CaMg2Sb2 in I4/mmm by SG4 → volume 27.1 Å3/atom [experiment: CaMg2Sb2 (P-3m1): volume 28.51 Å³/atom (diffraction)]
rhombohedral Cu₂ScAlO₄ in R3̄m, 1 + 1 superlattice by r2SCAN → calculated bandgap energy 2.21 eV
hexagonal TaMoC₂ in P6̄m2, 1 + 1 superlattice by MACE-MPA-0 (machine-learned potential) → elastic modulus C44 65.80 GPa, Poisson's ratio (Voigt–Reuss–Hill average) 0.358, longitudinal wave speed c_L in a polycrystal 6.700 km/s, polycrystalline transverse sound velocity 3.147 km/s, elastic-constant Debye temperature T_D 474.9 K
monoclinic K₄ZnCdPbSn in Cm by HSE06 → formation energy from the elements -0.20 eV/atom
B2AsP in P-4m2, 4 + 4 superlattice by mBJ → harmonic mean of the directional hole effective masses 0.336 m_e, median of the energy distribution of optical transitions 6.491 eV
monoclinic Cs₂AuCuTeSe in Cm, 1 + 1 superlattice by r2SCAN+D4 → volume 40.3 Å3/atom
tetragonal La₂FeRuAl₆ in P4/mmm, 1 + 1 superlattice by r2SCAN → mass per unit volume 4.963 g cm⁻³, mean nearest-neighbour distance 2.488 Å, a-axis length 4.641 Å, cell length c 9.266 Å, average bond length from Ru to its 6 closest atoms 2.342 Å, average bond length from Fe to its 6 closest atoms 2.296 Å
Rb2MnBr4 in I4/mmm by LDA (remark: not the ground state) → net magnetization 0.71 μ_B/atom
tetragonal YLuCr₂O₈ in I4̄m2, 1 + 1 superlattice by r2SCAN → volume 13.0 Å3/atom
Ti4Ag in I4/mmm by HSE06 → N(E) within ~0.4 eV of E_F 0.801 states/eV per atom
orthorhombic Cu₃Ag₃Sn₂ in Pmm2, 1 + 1 superlattice by PBEsol → volume 16.1 Å3/atom
YNiPtB2C in Cmmm, 2 + 2 superlattice by r2SCAN → volume 11.8 Å3/atom
LaCoIn2Bi in P4/mmm by vdW-DF → calculated bandgap energy 0.00 eV
monoclinic HfTaTeSSe₂ in Pm, 1 + 1 superlattice by HSE06 → N(E) within ~0.4 eV of E_F 0.361 states/eV per atom
Pt6AgAu in P4/mmm, 3 + 3 superlattice by r2SCAN → calculated bandgap energy 0.00 eV
monoclinic HfZrSn₂S₈ in P2/m, 1 + 1 superlattice by LDA → formation energy from the elements -1.04 eV/atom